Experiment gives SiO2 (Cc) a formation enthalpy of -907.4 kJ/mol, or -3.135 eV/atom (298.15 K, assessed thermochemical data). With r²SCAN+rVV10, we obtain for SiO2 (Cc) a formation energy of -3.0 eV/atom.
Calculations on Ca2PdC3 (P-3m1) with DFT-r2SCAN yield a formation energy of -0.3 eV/atom.
With DFT-r2SCAN, we obtain for Na4TeO5 (P-1) a formation energy of -1.7 eV/atom.
Calculations on Li4(BH4)Cl3 (P31c) with DFT-r2SCAN yield a formation energy of -1.2 eV/atom.
With DFT-r2SCAN, we obtain for Pb4Sn(CO3)5 (P1) a formation energy of -1.4 eV/atom.
With DFT-PBE, we obtain for La2MgAl3 (R-3m) a formation energy of -0.4 eV/atom.
Calculations on Cu3ZnS8 (R-3) with DFT-r2SCAN yield a formation energy of -0.3 eV/atom.
Calculations on K3Be2(N3)N2 (Aea2) with DFT-r2SCAN yield a formation energy of -0.4 eV/atom.
Measurements on Pb3V2O8 (P21/c) find a formation enthalpy of -2374 kJ/mol (298 K). With r²SCAN+rVV10, we obtain for Pb3V2O8 (C2/c) a formation energy of -2.1 eV/atom.
With DFT-r2SCAN, we obtain for W3Be2B2 (Imm2) a formation energy of -0.3 eV/atom.
Calculations on Hg2GeSe4 (Pmn2_1) with r²SCAN+rVV10 yield a formation energy of -0.3 eV/atom.
With r²SCAN+rVV10, we obtain for RbZnAs (P6_3/mmc) a formation energy of -0.6 eV/atom.
With DFT-r2SCAN, we obtain for NaTaN2 (R-3m) a formation energy of -1.1 eV/atom.
Calculations on CaAlTeBr3 (P3m1) with r²SCAN+D3 yield a formation energy of -1.5 eV/atom.
Calculations on RaAu2 (I4_1/amd) with DFT-r2SCAN yield a formation energy of -0.7 eV/atom.
Calculations on Li2SrSiTe4 (I-42m) with r²SCAN+rVV10 yield a formation energy of -1.0 eV/atom.